At the DFT (PBE) level, Al3 Ga4 P7 (#160) (+1% (0001) biaxial strain) shows an a-axis length of 3.932 angstrom, a c lattice constant of 66.44 angstrom, a ρ of 3.229 g/cm3, an avg. NN distance r_NN of 2.386 angstrom, a shortest Ga–neighbor distance in the first coordination shell of 2.385 angstrom and a maximum first-shell bond length around gallium of 2.403 angstrom. At the DFT (PBE) level, Al4 C4 Zr1 (#164) (uniaxial [1-100] strain of -3%) shows an a-axis length of 3.285 angstrom, a c lattice constant of 22.18 angstrom, a ρ of 3.882 g/cm3, an avg. NN distance r_NN of 2.030 angstrom, a shortest Al–neighbor distance in the first coordination shell of 1.930 angstrom and a maximum first-shell bond length around aluminum of 2.224 angstrom. Experiment gives unstrained Al4 C4 Zr1 (P-3m1) a = 3.325, c = 21.972 Å (X-ray powder diffraction). According to DFT (PBEsol), TaFeGe (P-62m) (no spin) has an a-axis length of 6.190 angstrom, a c lattice constant of 3.745 angstrom, a ρ of 12.40 g/cm3 and an avg. NN distance r_NN of 2.472 angstrom. According to DFT (PBEsol), Ir1 Ni2 Si6 (#139) (4.5 GPa) has an a-axis length of 3.845 angstrom, a c lattice constant of 16.31 angstrom, a ρ of 6.584 g/cm3, an avg. NN distance r_NN of 2.335 angstrom and an average Ir-site bond length (8 nearest neighbors) of 2.419 angstrom. At the PBE+U level, Co3 K2 O5 Rb2 (#2) shows an a-axis length of 6.165 angstrom, a lattice constant b of 8.761 angstrom and a c lattice constant of 8.927 angstrom. According to DFT (PBEsol), NbBSi2 (R3m) (-1.5% biaxial strain in the (0001) plane) has an a-axis length of 3.072 angstrom, a c lattice constant of 19.61 angstrom, a ρ of 4.969 g/cm3, an avg. NN distance r_NN of 2.276 angstrom, a shortest Nb–neighbor distance in the first coordination shell of 2.281 angstrom and a maximum first-shell bond length around niobium of 2.700 angstrom. At the DFT (PBEsol) level, Au2 Sc1 (#139) shows an a-axis length of 3.509 angstrom, a c lattice constant of 8.692 angstrom, a ρ of 13.62 g/cm3 and an avg. NN distance r_NN of 2.850 angstrom. Experimentally, it has a = 3.508, c = 8.725 Å (MoSi2 type). According to DFT (PBEsol), HfVCSi (R3m) (at 10 GPa) has an a-axis length of 3.031 angstrom, a c lattice constant of 19.16 angstrom, a ρ of 8.808 g/cm3, an avg. NN distance r_NN of 2.202 angstrom, a shortest Si–neighbor distance in the first coordination shell of 2.553 angstrom and a maximum first-shell bond length around silicon of 3.031 angstrom.